Calculated properties

* TaNb2CN2 (space group Immm), (001) slab, 14.2 Å film: DFT (PBE) avg. NN distance rNN 2.156 Å, distance between the top and bottom atomic planes of the slab 12.49 Å, min. internuclear distance 2.078 Å
* alpha-V2O5 (space group Pmmn): DFT (PBEsol) formation enthalpy -2.25 eV per atom; vs experiment: formation enthalpy = -1600 kJ/mol (298 K)
* HfSTe (space group P3m1), neutral vacant Hf site (Va_Hf), 27-atom cell, from the pure elements: PBE+D3(BJ) ΔEf 4.62 eV
* alpha-NaS (space group P-62m): PBE+D3(BJ) (remark: doubtful: it includes the strain energy of another functional's geometry) formation enthalpy -0.96 eV per atom; vs experiment: formation enthalpy = -397 kJ/mol for Na2S2 (298 K)
* CdO (space group Fm-3m), (001) slab, 4.7 Å film: optB86b-vdW work function φ 5.10 eV
* Be2Zn3CdTe6 (space group P1): DFT (PBEsol) harmonic mean of the directional hole effective masses 0.241 m₀, VRH shear modulus G 25.75 GPa, Young's modulus (Voigt–Reuss–Hill average) 66.19 GPa, ω_max(Γ) of the simulation cell 458.1 1/cm, E_mix (ref. BeZn2Te3 and BeCd2Te3, both Imm2) 4.554 meV/atom, ν_VRH 0.285
* cubic SbNa3, (110) slab, 5.3 Å film: DFT (r2SCAN) γ_surf 0.37 J/m2
* bunsenite (NiO): DFT (PBE) average volume per atom 9.3 Å³ per atom; vs experiment: volume = 9.08 Å³/atom (diffraction)